| Formula | Space group | System | Theory | Remark | Result | lab value |
|---|---|---|---|---|---|---|
| Bi1 Sb1 Se2 Te1 | P2₁/m | free-standing 2D crystal, 1-layer-thick film | HSE06+D3 | - | EA 4.60 eV | - |
| Ga3 Mg3 Pd2 Rh1 | P-62m | Cu dopant on a Mg site, 1 in every 9 substituted | PBEsol+DMFT | - | long-time d-shell moment in the paramagnet (maximum over sites) 0.080 μ_B; maximum instantaneous local moment of a d shell 1.130 μ_B | - |
| I5 K2 Mn1 | I4mm | neutral I vacancy defect (1-fold site), 32 atoms per supercell | r2SCAN+rVV10 | - | total magnetic moment per cell 17 μ_B; maximum local spin moment 4.308 μ_B | - |
| Ba2LaRuO6 | P-1 | Y substituting for Ba, 1 in 6 | HSE06 | not the ground state; doubtful | calculated maximum gap around the Fermi energy 0.708 eV | - |
| Ag2 As2 Cu4 S5 Se3 | Cm | - | MACE-MPA-0 (machine-learned potential) | - | V/N 21.2 Å³ per atom | - |
| Cu1 Ga4 Pt3 Y2 | P-4m2 | neutral antisite Cu on the Pt sublattice (5-fold site), 30 atoms per supercell | HSE06 | - | density of states within about 0.4 eV of the Fermi energy 0.418 states/eV per atom | - |
| rocksalt lead polonide | - | - | HSE06 | - | V/N 36.7 Å³ per atom | volume = 35.77 Å³/atom (diffraction) |
| In1 Pd4 Pt2 | C2/m | (0 0 1)-oriented surface, thickness t = 12.5 Å | r²SCAN | - | calculated energy band gap 0.00 eV | - |
| Hf1 N1 W1 | P3m1 | (11-20)-oriented surface, thickness t = 6.2 Å | r²SCAN | - | density of states within about 0.2 eV of the Fermi energy 0.459 states/eV per atom | - |
| F6 Ga1 Na1 Sr1 | P312 | neutral F vacancy defect, 27 atoms per supercell | HSE06 | - | largest host-atom relaxation distance 0.108 Å | - |
| I6 Rb1 Tl2 Y1 | R3 | - | PBEsol | - | B0 12 GPa | - |
| Al3 In1 Mg2 O8 | C2/m | - | r²SCAN | - | calculated maximum gap around the Fermi energy 4.366 eV; calculated energy gap between occupied and unoccupied states 4.366 eV | - |
| Ag7 Pt5 | Pm | neutral Pt vacancy defect (site 1 of 5), 36-atom host supercell, Ag-rich regime | SOGGA11 | doubtful: it includes the strain energy of another functional's geometry | formation enthalpy 1.42 eV | - |
| B11 TiAg | - | Au dopant on a Ti site, 1 in every 16 substituted | LDA | - | density of states within about 0.4 eV of the Fermi energy 0.702 states/eV per atom | - |
| C1 Cr1 Ti1 | R3m | (11-20)-oriented surface, thickness t = 10.3 Å | HSE06 | - | calculated energy band gap 0.00 eV | - |
| Al3 As5 B1 Ga1 | R3m | (11-20)-oriented surface, thickness t = 3.9 Å | PET-OMAD-S+D3(BJ) (machine-learned potential) | - | E_surf 0.80 J m-2 | - |